Computed values

Formula & Space group & Method & Atomic volume [Å³/atom] & measured \\
\hline
cubic strontium dinitrate (Sr(NO$_3$)$_2$) & Pa$\bar{3}$ & r2SCAN & 13.0 & volume 13.23 Å³/atom (diffraction) \\